[r²SCAN] Al3NiTa2 (#166) (remark: without LO-TO splitting): highest phonon wavenumber at q = 0 (without LO–TO splitting) = 559 cm⁻¹
[r²SCAN] B2 RuAl (Pm-3m), -4.5% uniaxial strain along [111] (remark: without LO-TO splitting): highest phonon wavenumber at q = 0 (without LO–TO splitting) = 396 cm⁻¹
[PET-MAD-S 1.6 (machine-learned potential)] Hg4S3Se (P3m1) (remark: without LO-TO splitting): highest phonon wavenumber at q = 0 (without LO–TO splitting) = 270 cm⁻¹
[r²SCAN] InGa4N5 (Imm2) (remark: without LO-TO splitting): highest phonon wavenumber at q = 0 (without LO–TO splitting) = 690 cm⁻¹
[GGA-PBEsol] Ti3Pt4 (I4/mmm), +1.6% uniaxial strain along [100] (remark: without LO-TO splitting): highest phonon wavenumber at q = 0 (without LO–TO splitting) = 268 cm⁻¹
[r²SCAN+D3(BJ)] BiSc2AsO6 (#160) (remark: without LO-TO splitting): highest phonon wavenumber at q = 0 (without LO–TO splitting) = 761 cm⁻¹
[r²SCAN+D3(BJ)] indium monoarsenide (#129) (remark: without LO-TO splitting): highest phonon wavenumber at q = 0 (without LO–TO splitting) = 192 cm⁻¹; vs lab value: InAs (F-43m): highest zone-centre phonon = 221.8 cm⁻¹ (polycrystal, 295 K, micro-Raman)
[GGA-PBEsol] Li3YSc2S3Te3 (P31m), -0.8% biaxial strain in the (10-10) plane (remark: without LO-TO splitting): highest phonon wavenumber at q = 0 (without LO–TO splitting) = 401 cm⁻¹
[HSE] aluminium monoxycarbide (#166), (11-20) plane strained biaxially by +2% (remark: without LO-TO splitting): highest phonon wavenumber at q = 0 (without LO–TO splitting) = 759 cm⁻¹
[GGA-PBEsol] LaRu2B2 (I4/mmm) (remark: without LO-TO splitting): highest phonon wavenumber at q = 0 (without LO–TO splitting) = 583 cm⁻¹
[GGA-PBEsol] Al2Ca3Te6 (#146), (0001) plane strained biaxially by -2% (remark: without LO-TO splitting): highest phonon wavenumber at q = 0 (without LO–TO splitting) = 332 cm⁻¹
[LDA] SnNi (#194) (remark: without LO-TO splitting): highest phonon wavenumber at q = 0 (without LO–TO splitting) = 266 cm⁻¹
[GGA-PBEsol] Heusler GaMnCo2 (#225), (111) plane strained biaxially by +2%, remaining dimensions unchanged (remark: without LO-TO splitting): highest phonon wavenumber at q = 0 (without LO–TO splitting) = 264 cm⁻¹; vs lab value: GaMnCo2 (Fm-3m): highest zone-centre phonon = 260 cm⁻¹ (film, room-temperature infrared reflectance and transmittance)
[HSE] MAX-phase GaV2C (remark: without LO-TO splitting): highest phonon wavenumber at q = 0 (without LO–TO splitting) = 716 cm⁻¹
[GGA-PBEsol] SrMg2P2 (P-3m1), +2.4% uniaxial strain along [0001] (remark: without LO-TO splitting): highest phonon wavenumber at q = 0 (without LO–TO splitting) = 314 cm⁻¹
[GGA-PBEsol] HfSc2Se4 (#65) (remark: without LO-TO splitting): highest phonon wavenumber at q = 0 (without LO–TO splitting) = 274 cm⁻¹
[HSE] Hf2Rh (P-3m1) (remark: without LO-TO splitting): highest phonon wavenumber at q = 0 (without LO–TO splitting) = 161 cm⁻¹
[r²SCAN] AgY2Ge (#38) (remark: without LO-TO splitting): highest phonon wavenumber at q = 0 (without LO–TO splitting) = 179 cm⁻¹
[GGA-PBEsol] AgBa2O2Br (#166) (remark: without LO-TO splitting): highest phonon wavenumber at q = 0 (without LO–TO splitting) = 545 cm⁻¹
[r²SCAN] Cd2Pb2S3Se (#166) (remark: without LO-TO splitting): highest phonon wavenumber at q = 0 (without LO–TO splitting) = 248 cm⁻¹
[SevenNet-l3i5 (machine-learned potential)] ZnHgTe2 (P3m1), +3% biaxial strain in the (11-20) plane, other dimensions held (remark: without LO-TO splitting): highest phonon wavenumber at q = 0 (without LO–TO splitting) = 148 cm⁻¹
[r²SCAN] CdAgNaGeSe4 (#82), +1% [100] uniaxial strain, lateral dimensions fixed (remark: without LO-TO splitting): highest phonon wavenumber at q = 0 (without LO–TO splitting) = 271 cm⁻¹
[GGA-PBEsol] AlCuRu2 (#123) (remark: without LO-TO splitting): highest phonon wavenumber at q = 0 (without LO–TO splitting) = 351 cm⁻¹
[PET-OMAD-S (machine-learned potential)] Zr2ScSi (#119), fixed ScZr2Al cell (remark: without LO-TO splitting): highest phonon wavenumber at q = 0 (without LO–TO splitting) = 240 cm⁻¹